DFT results

Calculations on TiO2(B) (C2/m) with DFT (r2SCAN) yield a Pugh's ratio B/G of 2.96, a longitudinal speed of sound of 8.82 km/s, a v_t of 4.26 km/s, an average sound velocity of 4.79 km/s, a Debye characteristic temperature of 625 K and a κ_ph,min of 1.9 W/(m K). Experiment gives TiO2 (P42/mnm) a transverse speed of sound of 5.14 km/s (Voigt-Reuss-Hill average of measured elastic constants). Experiment gives TiO2 (rutile, P42/mnm) a longitudinal speed of sound of 9.26 km/s (polycrystal, Hill average from single-crystal data) and a Debye temperature of 784.4 K (298 K, from elastic constants, Hill average of single-crystal elastic constants, ultrasonic pulse).
With DFT (r2SCAN), we obtain for Yb2O2(CN2) (P-3m1) a Pugh's ratio B/G of 5.87, a longitudinal speed of sound of 4.69 km/s, a v_t of 1.75 km/s, an average sound velocity of 1.99 km/s, a Debye characteristic temperature of 250 K and a κ_ph,min of 0.82 W/(m K).
With DFT (r2SCAN), we obtain for the Zr-Nb-Cu compound Zr2NbCu (P4/mmm) (remark: metallic, and in good metals electrons carry most of the heat) a Pugh's ratio B/G of 5.02, a longitudinal speed of sound of 4.46 km/s, a v_t of 1.77 km/s, an average sound velocity of 2.01 km/s, a Debye characteristic temperature of 225 K and a κ_ph,min of 0.63 W/(m K).
With DFT (r2SCAN), we obtain for the Ti-Rh-Cu-In compound TiRhCuIn (F-43m) (remark: metallic, and in good metals electrons carry most of the heat) a Pugh's ratio B/G of 4.23, a longitudinal speed of sound of 4.89 km/s, a v_t of 2.07 km/s, an average sound velocity of 2.34 km/s, a Debye characteristic temperature of 281 K and a κ_ph,min of 0.81 W/(m K).
Calculations on Y4Ru3Rh (P4/mmm) with DFT (r2SCAN) (remark: metallic, and in good metals electrons carry most of the heat) yield a Pugh's ratio B/G of 2.35, a longitudinal speed of sound of 4.80 km/s, a v_t of 2.50 km/s, an average sound velocity of 2.80 km/s, a Debye characteristic temperature of 309 K and a κ_ph,min of 0.75 W/(m K).
With DFT (r2SCAN), we obtain for the Nb-Ir-Cu-Al compound NbIrCuAl (F-43m) a Pugh's ratio B/G of 5.49, a longitudinal speed of sound of 4.99 km/s, a v_t of 1.91 km/s, an average sound velocity of 2.16 km/s, a Debye characteristic temperature of 264 K and a κ_ph,min of 0.82 W/(m K).
Calculations on La(SeO3)F (P2_1/c) with DFT (r2SCAN) yield a Pugh's ratio B/G of 2.43, a longitudinal speed of sound of 4.35 km/s, a v_t of 2.24 km/s, an average sound velocity of 2.51 km/s, a Debye characteristic temperature of 302 K and a κ_ph,min of 0.80 W/(m K).
Calculations on TeS2O8 (C2/m) with r2SCAN+rVV10 yield a Pugh's ratio B/G of 2.33, a longitudinal speed of sound of 3.33 km/s, a v_t of 1.74 km/s, an average sound velocity of 1.94 km/s, a Debye characteristic temperature of 244 K and a κ_ph,min of 0.67 W/(m K).
With r2SCAN+rVV10, we obtain for potassium zinc antimonide (KZnSb) (P6_3/mmc) a Pugh's ratio B/G of 1.36, a longitudinal speed of sound of 3.82 km/s, a v_t of 2.33 km/s, an average sound velocity of 2.57 km/s, a Debye characteristic temperature of 245 K and a κ_ph,min of 0.48 W/(m K).
With DFT (r2SCAN), we obtain for the Sr-Mg-Au compound SrMg11Au (C2/m) (remark: metallic, and in good metals electrons carry most of the heat) a Pugh's ratio B/G of 1.65, a longitudinal speed of sound of 4.96 km/s, a v_t of 2.87 km/s, an average sound velocity of 3.19 km/s, a Debye characteristic temperature of 331 K and a κ_ph,min of 0.72 W/(m K).
Calculations on Mg2ZrSnO6 (R3) with DFT (r2SCAN) yield a Pugh's ratio B/G of 1.79, a longitudinal speed of sound of 7.55 km/s, a v_t of 4.27 km/s, an average sound velocity of 4.75 km/s, a Debye characteristic temperature of 630 K and a κ_ph,min of 1.8 W/(m K).
Calculations on Cu4As (I4/m) with DFT (r2SCAN) (remark: metallic, and in good metals electrons carry most of the heat) yield a Pugh's ratio B/G of 3.78, a longitudinal speed of sound of 4.61 km/s, a v_t of 2.04 km/s, an average sound velocity of 2.30 km/s, a Debye characteristic temperature of 295 K and a κ_ph,min of 0.90 W/(m K).
Calculations on the Ni-Rh-Ir compound Ni2Rh3Ir2 (P-1) with DFT (r2SCAN) (remark: metallic, and in good metals electrons carry most of the heat) yield a Pugh's ratio B/G of 1.87, a longitudinal speed of sound of 5.57 km/s, a v_t of 3.11 km/s, an average sound velocity of 3.46 km/s, a Debye characteristic temperature of 438 K and a κ_ph,min of 1.2 W/(m K).
With DFT (r2SCAN), we obtain for La4Ge3S12 (R3c) a Pugh's ratio B/G of 2.55, a longitudinal speed of sound of 4.33 km/s, a v_t of 2.20 km/s, an average sound velocity of 2.46 km/s, a Debye characteristic temperature of 255 K and a κ_ph,min of 0.59 W/(m K).
With r2SCAN+U, we obtain for Bi2NiSbO8 (Cmmm) (remark: metallic, and in good metals electrons carry most of the heat) a Pugh's ratio B/G of 2.24, a longitudinal speed of sound of 5.75 km/s, a v_t of 3.04 km/s, an average sound velocity of 3.40 km/s, a Debye characteristic temperature of 433 K and a κ_ph,min of 1.2 W/(m K).
Calculations on BaIn6Sn2 (P4/mmm) with DFT (r2SCAN) (remark: metallic, and in good metals electrons carry most of the heat) yield a Pugh's ratio B/G of 7.30, a longitudinal speed of sound of 2.58 km/s, a v_t of 0.88 km/s, an average sound velocity of 1.00 km/s, a Debye characteristic temperature of 96 K and a κ_ph,min of 0.25 W/(m K).
With r2SCAN+rVV10, we obtain for Sn6Te5S (C2/m) a Pugh's ratio B/G of 1.60, a longitudinal speed of sound of 3.73 km/s, a v_t of 2.18 km/s, an average sound velocity of 2.41 km/s, a Debye characteristic temperature of 230 K and a κ_ph,min of 0.46 W/(m K).
Calculations on the Fe-Rh-Pt compound Fe5RhPt4 (Pmmm) with DFT (r2SCAN) (remark: metallic, and in good metals electrons carry most of the heat) yield a Pugh's ratio B/G of 2.21, a longitudinal speed of sound of 4.97 km/s, a v_t of 2.64 km/s, an average sound velocity of 2.95 km/s, a Debye characteristic temperature of 367 K and a κ_ph,min of 0.99 W/(m K).
With r2SCAN+rVV10, we obtain for V3WTe7Se (R3m) (remark: metallic, and in good metals electrons carry most of the heat) a Pugh's ratio B/G of 1.62, a longitudinal speed of sound of 3.09 km/s, a v_t of 1.79 km/s, an average sound velocity of 1.99 km/s, a Debye characteristic temperature of 202 K and a κ_ph,min of 0.43 W/(m K).
Calculations on hafnium titanium carbide (HfTiC) (Pmmn) with DFT (r2SCAN) (remark: metallic, and in good metals electrons carry most of the heat) yield a Pugh's ratio B/G of 1.58, a longitudinal speed of sound of 5.57 km/s, a v_t of 3.27 km/s, an average sound velocity of 3.62 km/s, a Debye characteristic temperature of 439 K and a κ_ph,min of 1.1 W/(m K).
With DFT (r2SCAN), we obtain for the Ca-Ru-Zn compound Ca3Ru2Zn9 (Immm) (remark: metallic, and in good metals electrons carry most of the heat) a Pugh's ratio B/G of 2.09, a longitudinal speed of sound of 4.22 km/s, a v_t of 2.28 km/s, an average sound velocity of 2.55 km/s, a Debye characteristic temperature of 290 K and a κ_ph,min of 0.71 W/(m K).
With DFT (r2SCAN), we obtain for AlNbO4 (P2/c) a Pugh's ratio B/G of 2.31, a longitudinal speed of sound of 8.24 km/s, a v_t of 4.32 km/s, an average sound velocity of 4.83 km/s, a Debye characteristic temperature of 667 K and a κ_ph,min of 2.0 W/(m K).
With DFT (r2SCAN), we obtain for magnesium beryllium selenide (MgBeSe2) (Cm) a Pugh's ratio B/G of 2.11, a longitudinal speed of sound of 5.22 km/s, a v_t of 2.81 km/s, an average sound velocity of 3.14 km/s, a Debye characteristic temperature of 336 K and a κ_ph,min of 0.78 W/(m K).
With DFT (r2SCAN), we obtain for palladium copper silicide (Pd8CuSi2) (C2/m) (remark: metallic, and in good metals electrons carry most of the heat) a Pugh's ratio B/G of 4.14, a longitudinal speed of sound of 4.62 km/s, a v_t of 1.98 km/s, an average sound velocity of 2.23 km/s, a Debye characteristic temperature of 273 K and a κ_ph,min of 0.80 W/(m K).